First-principles data

[PBE+U] EuHo2SSe3 (No. 62): lattice parameter along the a axis = 12.17 Å, cell length b = 4.090 Å, c = 14.90 Å
[GGA-PBE] orthorhombic SrCuO2, (001) biaxial strain, ε = -0.5%: lattice parameter along the a axis = 3.631 Å, cell length b = 16.11 Å, c = 4.002 Å, crystal density = 5.195 g/cm³, average nearest-neighbor distance ⟨dNN⟩ = 2.041 Å, smallest first-neighbour distance of oxygen = 1.899 Å; vs measured: SrCuO2 (Cmcm): a = 3.58, b = 16.33, c = 3.92 Å (on the paper's own axes); unstrained SrCuO2 (Cmcm): density = 5.32 g/cm³ (single crystal, X-ray density)